Task: estimate the PBE result for a 2D slab of NbSSe (remark: doubtful).
Answer: vacuum work function 6.0 eV

Q: What does revPBE give for NaTiNCl (space group R3m, No. 160)?
A: The magnetic moment is 0.2 μB/atom.

Task: estimate the MS2 result for InAlPAs (space group Pmm2, No. 25) (uniaxial strain ∥ [100]: +2%).
Answer: hole effective mass (harmonic mean over directions) 0.228 m₀

Q: What does PBE give for SrHfP6 (space group Cm) (on the lattice of SrHfAs6)?
A: The density of states within about 0.2 eV of the Fermi energy is 0.328 states/eV per atom.

Task: estimate the GFN1-xTB (tight binding) result for SiGe3 (space group P3m1) (+3% biaxial strain in the (0001) plane).
Answer: elastic strain energy 18.95 meV/atom and mean in-plane stress σ∥ (positive = tensile) 3.969 GPa

Task: estimate the r²SCAN result for GeSi11 (space group Cm) (remark: doubtful: it includes the strain energy of another functional's geometry).
Answer: formation energy 0.0 eV per atom

Task: estimate the LDA result for GeTe (space group P63mc) (remark: doubtful: it includes the strain energy of another functional's geometry).
Answer: relative energy E_rel (reference: R3m structure) 181.6 meV/atom

Q: What does MS2 give for TaCo3 (space group R-3m) (+4.5% uniaxial strain along [0001])?
A: The computed bandgap is 0.0 eV.

Q: What does PET-OMat-S (machine-learned potential) give for Cd3S2Se (space group P-3m1, No. 164) (+1.5% equibiaxial strain in (10-10))?
A: The elastic strain energy is 3.389 meV/atom and the mean in-plane stress σ∥ (positive = tensile) is 1.626 GPa.

Q: What does HSE06@PBE give for KLuSn2O6 (space group P4/mmm, No. 123)?
A: The computed bandgap is 3.1 eV.

Task: estimate the MACE-MPA-0+D3(BJ) (machine-learned potential) result for CdS (space group P63mc) (on the lattice of CdSe).
Answer: wavenumber of the lowest-lying optical phonon at the Brillouin zone centre (negative if imaginary) 44.24 cm-1

Q: What does SevenNet-0 (machine-learned potential) give for Fe2GaN3 (space group Imm2, No. 44) (+1.2% equibiaxial strain in (100))?
A: The elastic strain energy is 1.190 meV/atom and the mean in-plane stress σ∥ (positive = tensile) is 1.500 GPa.

Task: estimate the PBE+D3(BJ) result for ordered W0.25Mo0.75S2 (space group P-6m2, No. 187).
Answer: cell parameter a 3.149 Å, lattice constant c 24.17 Å, mass per unit volume 5.825 g cm⁻³ and average nearest-neighbor distance 2.401 Å

Q: What does mBJ give for SnMgSiGeN4 (space group Cm)?
A: The computed minimum vertical band gap is 2.493 eV.

Q: What does PBEsol give for HfCrC (space group P3m1, No. 156)?
A: The ħω_p,c is 2.318 eV, the product of resistivity and electron mean free path, averaged over directions is 11.43 10⁻¹⁶ Ω m², the in-plane ρ0 × λ (⊥ c) is 9.416 10⁻¹⁶ Ω m² and the ρ × λ parallel to the c axis is 20.00 10⁻¹⁶ Ω m².

As measured, SnO2 (tetragonal) has a band gap of 3.6 eV (bulk value).
Q: What does PBE give for SnO2 (space group P3221)?
A: The computed bandgap is 1.8 eV.

Q: What does LDA give for ScGe2SbSe5 (space group P3m1, No. 156)?
A: The formation energy is -0.7 eV per atom.

Task: estimate the PET-MAD-S 1.6 (machine-learned potential) result for MnP-type NiGe (+3% equibiaxial strain in (001)).
Answer: elastic strain energy 12.95 meV/atom and mean in-plane stress σ∥ (positive = tensile) 4.969 GPa

Experimentally, Nb2O5 (H, P2/m) has a highest zone-centre phonon of 995 cm⁻¹ (298 K).
Q: What does PBEsol give for Nb2O5 (space group C2/m, No. 12) (remark: without LO-TO splitting)?
A: The highest Γ-point phonon frequency is 956 cm-1.

Measurements on Sc2O3 (Ia-3) find a volume of 11.96 Å³/atom (diffraction).
Task: estimate the PBE result for Sc2O3 (space group C2/m, No. 12).
Answer: cell volume per atom 13 Å³/atom

When GaAlO3 (alloy, R-3c) is measured, the band gap is 6.45 eV (film, XPS energy-loss onset).
Q: What does r²SCAN give for GaAlO3 (space group Pmn2_1, No. 31) (-0.5% equibiaxial strain in (001))?
A: The computed minimum vertical band gap is 3.124 eV.

When AlAs (F-43m) is measured, the band gap is 2.16 eV (approximate).
Task: estimate the HSE06@PBE result for zinc-blende AlAs (space group F-43m).
Answer: computed bandgap 2.1 eV

Q: What does PBEsol give for Hf2CoNi3Si4 (space group C222, No. 21)?
A: The cell parameter a is 5.230 Å, the b is 9.630 Å, the lattice constant c is 5.228 Å, the mass per unit volume is 8.885 g cm⁻³, the average nearest-neighbor distance is 2.356 Å and the distance from cobalt to the closest atom in its first coordination shell is 2.230 Å.

Measurements on unstrained InBi (P4/nmm) find a volume of 29.88 Å³/atom (diffraction).
Task: estimate the PBE result for InBi (space group P4/nmm, No. 129) (uniaxial strain ∥ [001]: +1.2%).
Answer: cell volume per atom 31 Å³/atom